Simulation summary

1. ThRh2Pb (Fm-3m): PBEsol volume 20.0 Å³ per atom
2. Zr3Ir (I-42m): r²SCAN volume 20.8 Å³ per atom [measured: volume = 20.59 Å³/atom (diffraction)]
3. WTe2 (No. 187): optB86b-vdW volume 28.1 Å³ per atom
4. LuInO2 (R3m): r2SCAN+rVV10 volume 16.4 Å³ per atom
5. Bi5F (No. 119): r2SCAN+rVV10 volume 29.3 Å³ per atom
6. NaPdAg (F-43m): r²SCAN volume 21.4 Å³ per atom
7. Rb2Hg3PbBi4 (No. 99): r²SCAN volume 35.7 Å³ per atom
8. Mg4Nb2O9 (No. 165): r²SCAN volume 10.8 Å³ per atom [measured: volume = 10.79 Å³/atom (diffraction)]
9. Cs2Pt (No. 194): r2SCAN+rVV10 volume 36.0 Å³ per atom
10. MnP-type WP (Pnma), no spin: r²SCAN volume 14.5 Å³ per atom [measured: WP (Pnma): volume = 14.39 Å³/atom (diffraction)]
11. CuAu2 (No. 139): PBEsol volume 15.2 Å³ per atom
12. TlAgHfTe3 (No. 36): r²SCAN volume 30.3 Å³ per atom
13. Li2ZnSiTe4 (No. 121): r²SCAN volume 28.9 Å³ per atom
14. NaSb5S8 (P-1): r2SCAN+rVV10 volume 25.5 Å³ per atom
15. B2 YbZn: r²SCAN volume 22.3 Å³ per atom [measured: volume = 23.90 Å³/atom (diffraction)]
16. Pt5TlSb (P4/mmm): r²SCAN volume 17.8 Å³ per atom